Benchmark for NdRh3B2 (P6/mmm)

### Volume
| source | value | notes |
|---|---|---|
| DFT-r2SCAN | 13.43 Å³/atom | calculated |
| r²SCAN+rVV10 | 13.32 Å³/atom | calculated |
| expt. | 13.33 Å³/atom | diffraction |